DFT results

* HgZn5Se6 (#6), +1% (001) biaxial strain: DFT-PBEsol volume 23.7 Å³ per atom
* YScTa2O8 (#5): DFT (LDA) calculated smallest direct gap 3.797 eV
* LiHgB2C2 (#164), under an applied pressure of 4 GPa: PBE+D3(BJ) calculated band gap 0.00 eV
* NbPtSe2Te2 (#10), under an applied pressure of 0.5 GPa: PBE+D3(BJ) volume 23.7 Å³ per atom
* tetragonal lanthanum oxychloride (#129): DFT-PBEsol volume 18.9 Å³ per atom [measured: volume 19.47 Å³/atom (293 K, diffraction)]
* In2AlPAs2 (Imm2), +4.5% shear strain between [010] and [001]: TASK hole mass (harmonic mean over directions) 0.228 m_e
* BiScSeTe2, 2D form: DFT-PBEsol (remark: doubtful: the k-points may have missed a band edge, or a crossing of bands) ionization potential 5.40 eV
* TiTa2Al9 (#69), +1% (001) biaxial strain: DFT (r2SCAN) volume 15.9 Å³ per atom
* HfSiO4 (hafnium silicate) (#65): DFT (r2SCAN) formation energy -3.23 eV per atom [measured: HfSiO4 (I41/amd): formation enthalpy -2050 kJ/mol (powder, 298 K, drop solution calorimetry)]
* SnWO5 (Pmm2): DFT-PBEsol volume 12.8 Å³ per atom
* Sc3InN4 (#12): revTPSS hole mass (harmonic mean over directions) 0.421 m_e
* AgCrO2 (silver chromite) (#12), -1% (100) biaxial strain: optB88-vdW net magnetic moment 0.00 μB per atom
* layered α-lithium aluminum oxide, -2.4% (0001) biaxial strain: rSCAN volume 7.6 Å³ per atom [measured: unstrained LiAlO2 (P41212): volume 10.52 Å³/atom (diffraction)]
* Sn3S2Se (#10): DFT (LDA) volume 24.0 Å³ per atom
* PbPS3, sheet: DFT-PBE mean electron effective mass 0.75 electron masses
* CdHg2SeTe2 (#156): Stillinger-Weber (force field) volume 31.7 Å³ per atom
* marshite (copper iodide): DFT-PBE (remark: without LO-TO splitting) highest zone-center phonon frequency 121 cm⁻¹ [measured: highest zone-centre phonon 126 cm⁻¹ (300 K, inelastic neutron scattering)]
* Zn2SiGeP4 (#7): DFT (r2SCAN) lattice constant a 6.249 Å, lattice constant b 6.517 Å, lattice constant c 9.850 Å, density 3.804 g/cm³, mean distance to the nearest neighbour 2.284 Å, β of the conventional cell 129.3 °
* TiSi2O6 (#21), +2% (001) biaxial strain: DFT (LDA) energy relative to the unstrained cell 3.877 meV/atom, mean in-plane stress, positive in tension 2.053 GPa
* WAg (#65): DFT-PBEsol density of states within about 0.2 eV of the Fermi level 0.634 states/eV per atom, mean Fermi velocity 5.877 10⁵ m/s
* Ga4SbN3 (#215): DFT-PBEsol density 6.137 g/cm³, mean distance to the nearest neighbour 2.102 Å, lattice constant a 4.929 Å, mean distance from the Sb site to its 4 nearest neighbours 2.422 Å
* HfZrTaNbS8 (#10): DFT-PBEsol (remark: doubtful) density of states within about 0.4 eV of the Fermi level 0.370 states/eV per atom
* In3P2As (#44): DFT (LDA) calculated band gap 0.00 eV
* SnMoTe4 (#156): rSCAN (remark: doubtful: it includes the strain energy of another functional's geometry) formation energy -0.01 eV per atom
* In5ScN6 (#25): optB88-vdW mean electron effective mass 0.09 electron masses
* ScSr2VO6 (#123), under an applied pressure of 6 GPa: DFT-PBE volume 12.3 Å³ per atom
* wurtzite cadmium telluride (#186): DFT (r2SCAN) volume 35.3 Å³ per atom [measured: CdTe (F-43m): volume 34.01 Å³/atom (diffraction)]
* Ni2Cu5 (R-3m), +2.4% biaxial strain in the (0001) plane, other dimensions held: MEAM (force field) energy relative to the unstrained cell 14.02 meV/atom, mean in-plane stress, positive in tension 7.554 GPa
* Ga2AlSb3 (#156): DFT-PBE calculated band gap 0.27 eV
* Mg4SeTe3 (#156), -1% (0001) biaxial strain: DFT-PBE (remark: without LO-TO splitting) highest zone-center phonon frequency 298 cm⁻¹
* B5AsSb4 (R3m): WC calculated smallest direct gap 0.857 eV
* Ga4Te3Se (#156), +0.75% (0001) biaxial strain: PET-OMAD-S+D3(BJ) (machine-learned potential) energy relative to the unstrained cell 0.933 meV/atom, mean in-plane stress, positive in tension 0.728 GPa